Calculations on RaBaPt2 (P-6m2) with r²SCAN yield a cell volume per atom of 31.5 Å³ per atom.
With r2SCAN+rVV10, we obtain for RbAuSe (Cmcm) a min ω_opt(Γ) of 19 cm⁻¹ and a highest Γ-point phonon frequency including LO–TO splitting of 243 cm⁻¹.
With r²SCAN, we obtain for LaThBe4B4 (P4/mmm) a cell volume per atom of 11.9 Å³ per atom.
Calculations on CsCaPd2H4 (P4/mmm) with r²SCAN yield a density of 5.54 g/cm^3, a formation energy with respect to competing phases of 32 meV per atom, a crystal binding energy relative to isolated atoms of 3.00 eV/atom and a D(E_F) of 0.16 per eV per atom.
With LDA, we obtain for Nb2Te (P4/mmm) a density of 8.40 g/cm^3 and a D(E_F) of 0.80 per eV per atom.
Calculations on Co2TaAl (Fm-3m) with r²SCAN yield a magnetic moment per atom of 0.50 μB/atom. In the lab, it shows a saturation moment per atom of 0.375 μB.
With r2SCAN+rVV10, we obtain for K2MoO4 (C2/m) a min ω_opt(Γ) of 50 cm⁻¹ and a highest Γ-point phonon frequency including LO–TO splitting of 918 cm⁻¹.
Calculations on LaRhGeSi (Cmcm) with PBEsol, Reuss's bound at 300 K yield a B_R (300 K, PBEsol) of 111 GPa.
Calculations on Ca2NiTiO6 (C2/m) with r²SCAN yield a magnetic moment per atom of 0.00 μB/atom.
Calculations on BaAlSi3 (I4mm) with r²SCAN yield a shear modulus G of 33 GPa and a modulus of elasticity in tension of 84 GPa.
With PET-OMAD, anharmonic (SCPH) (on a structure that the potential relaxed and DFT didn't), we obtain for LiCdSb (P63mc) (temperature: 300) a MLIP-based SCPH lowest static phonon frequency of the superlattice at room temperature of -10 cm⁻¹, a SCPH static frequency of the lowest cell-doubling phonon at room temperature with an MLIP of -10 cm⁻¹, a lattice anharmonicity σ from SCPH calculations at room temperature with a machine-learned force field of 0.37 and a lowest temperature of dynamical stability from SCPH with an MLIP of 580 K.
Calculations on Li3TlTiSe4 (P-43m) (temperature: 600, doping: 21) with a relaxation time of 10 fs in r2SCAN with spin-orbit coupling yield a maximum n-type power factor at 600 K (τ = 10 fs) of 23.2 μW/(cm K²) and a (S²σ)_max for hole doping (CRTA, τ = 10 fs, T = 600 K) of 29.2 μW/(cm K²).
Calculations on CuGeP2 (P-4m2) with anisotropic Eliashberg theory in PBEsol yield an anisotropic Eliashberg T_c of 0.0 K.
With r²SCAN, we obtain for RbZn2As2H (P3m1) a density of 4.62 g/cm^3.
Calculations on MgSn2F6 (Fm-3m) with HSE06 yield a calculated E_g (direct) of 4.13 eV.
Calculations on Cs6OS2 (I4/m) with r2SCAN+rVV10 yield a formation energy from the elements of -1.24 eV/atom.
With r²SCAN, we obtain for BaCuGa3 (I4mm) a solar absorptance of a flat surface of 38 %, a Q_LSP (−ε′/ε″) at 633 nm of 0.67, a reflectance at 633 nm of 60 % and a T_vis (daylight, 10 nm thick film) of 31 %.
Calculations on Zr5AlSb3 (P63/mcm) with r²SCAN yield a cell volume per atom of 21.2 Å³ per atom.
With r²SCAN, we obtain for RbNaMg2F6 (P4mm) a cell volume per atom of 12.7 Å³ per atom.
Calculations on Hg2BOF3 (Pnma) with r2SCAN+rVV10 yield a magnetic moment per atom of 0.00 μB/atom.
Calculations on Al2CTe (I-42d) with r²SCAN yield a density of 4.31 g/cm^3 and a crystal binding energy relative to isolated atoms of 4.53 eV/atom.
Calculations on PtCu2Au7AlO2 (P3m1) with r2SCAN+rVV10 yield a spin polarization of the current (negative for minority spin) of 0.0 %, a √⟨v_F²⟩ of 8.91 10⁵ m/s, an ω_p,min over all directions of 0.54 eV, an electron mean free path–resistivity product λρ_0 of 13.4 10⁻¹⁶ Ω m², a best-axis resistivity scaling figure of merit ρ_0 × λ of 9.0 10⁻¹⁶ Ω m² and a maximum plasma frequency over all directions of 7.21 eV.
With optB86b-vdW, we obtain for BaCO3 (R3m) a magnetic moment per atom of 0.00 μB/atom.
Calculations on BaGe3 (P63/mmc) with r2SCAN, from the Fermi surface yield a mean plasma energy ħω_p of 5.83 eV.